According to PBE+D3(BJ), aluminum thiophosphate in P4̄2c (ε_biax = +1.6% in the (001) plane) has a static relative permittivity of 6.4.
Measurements on La2O3 (P-3m1) find a static permittivity of 30 (approximate). According to PBEsol, hexagonal lanthanum oxide in P3̄m1 has a static relative permittivity of 26.2.
At the PBEsol level, I1 Mg2 P1 in P3m1 (remark: doubtful) shows a static relative permittivity of 9.6.
According to PBEsol, In1 N3 Sc1 Y1 in P3m1 (ε_biax = -0.8% in the (101̄0) plane) has a static relative permittivity of 43.2.
At the PBE level, K2 Nb1 O6 Sb1 in Fm3̄m shows a static relative permittivity of 25.9.
At the PBEsol level, Al1 Ga3 In2 P6 in P3m1 (remark: doubtful) shows a static relative permittivity of 12.5.
At the PBE level, Al1 N2 Y1 in R3̄m shows a static relative permittivity of 36.9.
When C (Fd-3m) is measured, the static permittivity is 5.7 (diamond, CVD). At the PBEsol level, C in Fd-3m shows a static relative permittivity of 5.8.
Measurements on ZnSe (F-43m) find a static permittivity of 8.8 (0 K, low-frequency capacitance). At the PBEsol level, 4H-ZnSe in P63mc (remark: doubtful) shows a static relative permittivity of 10.2.
According to PBEsol, Al2 In1 N5 Sc2 in R3̄m has a static relative permittivity of 33.0.
According to PBEsol, ScLuO3 in P-3m1 has a static relative permittivity of 24.7.
According to PBEsol, Br1 K1 La1 N1 in R3m has a static relative permittivity of 13.2.
At the PBE+D3 level, BC2N in Pmm2 (+4.5% uniaxial strain along [010]) shows a static relative permittivity of 8.0.
According to PBE+D3(BJ), tungsten disulfide in P6₃/mmc has a static relative permittivity of 11.6.
According to PBE, Ag1 Br1 Cl3 Li3 in I4mm ([110] axis strained uniaxially by -2%) has a static relative permittivity of 11.8.
According to LDA, CuAu-ordered AlGaN₂ has a static relative permittivity of 9.1.